DFT results

[PET-OMat-S (machine-learned potential)] NbV4MoC6 (P-6m2): lowest q = 0 optical phonon frequency ν_opt (minus sign if imaginary) = 71.89 cm^-1
[PBEsol] GaAlNAs (P3m1): DOS within ~0.4 eV of E_F = 0.109 states/eV per atom
[LDA] Nb6AlSb (Pm-3): heat of formation = -0.23 eV/atom
[PBE] PtFe2 (C2/m): V/N = 13.4 Å³ per atom
[MACE-MPA-0 (machine-learned potential)] ordered ZnS0.5Te0.5 (R3m), +0.75% uniaxial strain along [0001]: V/N = 24.8 Å³ per atom
[PET-OMAD-S (machine-learned potential)] SrHfAu8Sb4 (C2/m): heat of formation = -0.17 eV/atom
[PBE] W3Nb (Pm-3m): lowest q = 0 optical phonon frequency ν_opt (minus sign if imaginary) = 100.0 cm^-1
[PBEsol] MgBe4SSe4 (Imm2): G_H = 39.85 GPa, E_Hill = 101.4 GPa, ν (Hill average) = 0.273, longitudinal sound velocity v_l (polycrystalline) = 5.805 km s⁻¹, polycrystalline shear wave velocity = 3.244 km s⁻¹
[PET-OMat-S (machine-learned potential)] ordered Sn0.25Ge0.75 (P-6m2): V/N = 27.0 Å³ per atom
[PBEsol] Ga5P4Sb (I-4): V/N = 21.5 Å³ per atom
[LDA] GeBr4 (P2_1/c), at 2 GPa: calculated E_gap = 2.65 eV
[LDA] B3PAsSb (P3m1): mass per unit volume = 5.105 g/cm³, mean nearest-neighbour distance = 2.024 Å, unit-cell parameter a = 3.414 Å, c lattice constant = 8.381 Å, average of the 4 shortest interatomic distances from the B site = 2.094 Å
[r2SCAN+D3(BJ)-ATM] ordered In0.25Ga0.75Te0.25Se0.75 (P3m1): C13 = 9.16 GPa, C33 = 27.58 GPa, C44 = 8.09 GPa
[PBE] Cd2Zn3O5 (Imm2): mass per unit volume = 5.962 g/cm³, mean nearest-neighbour distance = 2.042 Å, unit-cell parameter a = 3.376 Å, b-axis length = 17.00 Å, c lattice constant = 4.864 Å, average of the 4 shortest interatomic distances from the Cd site = 2.215 Å
[PBEsol+D3(BJ)] B2 SrCd (remark: without LO-TO splitting): highest phonon wavenumber at q = 0 (without LO–TO splitting) = 118 cm^-1
[LDA] Mg3Zn3S5Te (P3m1): calculated lowest direct band-gap energy E_dir = 0.301 eV
[PET-MAD-S 1.6 (machine-learned potential)] TaWMoP3 (P3m1), +3% uniaxial strain along [0001]: V/N = 15.0 Å³ per atom
[GW (G0W0@PBEsol)] MgZnO2 (P3m1), -2.25% biaxial strain in the (0001) plane, other dimensions held: calculated E_gap = 3.77 eV; vs lab value: MgZnO2 (alloy, P63mc): band gap 4.5 eV (film)
[PBE] InScMn2O6 (P-3m1), spins ferromagnetic: DOS within ~0.2 eV of E_F = 0.152 states/eV per atom, spin polarization near the Fermi level = 17.10 %, maximum spin magnetic moment on a single atom = 3.825 Bohr magnetons
[PET-MAD-S 1.6 (machine-learned potential)] ordered MgSe0.75Te0.25 (P3m1), -0.8% uniaxial strain along [1-100]: V/N = 28.0 Å³ per atom
[PBE] Pd4HfSi (Pmmn): heat of formation = -0.64 eV/atom
[r2SCAN] ordered ZnS0.5Se0.5 (R3m): V/N = 21.1 Å³ per atom
[r2SCAN] Fe2CoPd (P4/mmm), +3% shear strain between [100] and [001]: DOS within ~0.2 eV of E_F = 0.778 states/eV per atom, average Fermi velocity = 3.574 10⁵ m/s, spin polarization near the Fermi level = -67.97 %, maximum spin magnetic moment on a single atom = 3.162 Bohr magnetons, strain energy per atom = 3.566 meV atom⁻¹, shear stress τ = 3.000 GPa
[PBEsol] wurtzite GaP (P6_3mc), +1.5% biaxial strain in the (0001) plane: calculated lowest direct band-gap energy E_dir = 1.040 eV; vs lab value: GaP (P63mc): band gap 2.19 eV (nanostructure, film, 10 K, photoluminescence excitation)